Simulation summary

manganese dioxide [Fm-3m] by GGA-PBE => net spin moment 1.00 μ_B/atom
Au1 Li2 Sn1 [F-43m], at p = 4.5 GPa by optB88-vdW => volume per atom 16.6 A^3/atom [expt.: Au1 Li2 Sn1 (F-43m) at ambient pressure: volume = 16.68 Å³/atom (diffraction)]
Bi2 S1 Te2 [R3m] by LDA => volume per atom 29.8 A^3/atom [expt.: Bi2 S1 Te2 (R-3m): volume = 32.48 Å³/atom (diffraction)]
wurtzite mercury telluride, lattice fixed to that of CdTe by Stillinger-Weber (force field) => single-crystal elastic constant C44 13.00 GPa, Hill-averaged Poisson ratio 0.343, longitudinal acoustic velocity (polycrystalline average) 2.745 km/s, polycrystalline transverse sound velocity 1.341 km/s, elastic Debye temperature θD 138.4 K [expt.: unstrained HgTe (F-43m): Poisson's ratio = 0.35 (290 K, Hill average from single-crystal stiffnesses), longitudinal speed of sound = 2.76 km/s (298 K); unstrained HgTe (sphalerite, F-43m): Debye temperature = 142 K (0 K)]